DFT results

compound & space group & case & functional & result & observed \\
\hline
monoclinic Hf$_{2}$PdSi$_{2}$ & C2/m & - & BEEF-vdW & average DOS within approximately ±0.4 eV of the Fermi level 0.414 states/eV per atom & - \\
SnGe3Te4 & R3m & neutral Ge-on-Sn antisite, 32-atom cell & mTASK & calculated largest energy gap near the Fermi level 0.546 eV; calculated energy gap between occupied and unoccupied states 0.546 eV & - \\
Ag2HgGeS2Te2 & Fmm2 & Br substituting for Te, 1 in 8 & WC & average DOS within approximately ±0.4 eV of the Fermi level 0.174 states/eV per atom & - \\
cubic strontium yttrium oxide & Fd-3m & - & r²SCANh & calculated largest energy gap near the Fermi level 5.134 eV; calculated energy gap between occupied and unoccupied states 5.134 eV & SrY2O4 (Pnma): band gap 6.1 eV (vacuum-ultraviolet reflectance) \\
LiBeN & P21/c & (001) surface, 11.8 Å film & PET-OMat-S (machine-learned potential) & surface energy 2.4 J/m^2 & - \\
monoclinic AlCs$_{6}$Sb$_{3}$ & P2$_{1}$/m & - & HSE12s & calculated direct band gap 1.163 eV & - \\
tetragonal ScSiSm & I4/mmm & - & MVS & average DOS within approximately ±0.2 eV of the Fermi level 1.903 states/eV per atom; DOS spin polarization near E$_{F}$ 86.86 %; maximum spin magnetic moment on a single atom 5.417 μ_B & - \\
orthorhombic OSiSr$_{3}$ & Pnma & O-site P (P$_{\mathrm{O}}$), 12.5% P doping & r2SCAN & a-axis lattice constant 7.265 Å; cell length b 10.24 Å; lattice parameter c 7.217 Å; average distance from the dopant site to its 6 nearest neighbors 2.804 Å; relative variation of the volume per atom 4.585 % & - \\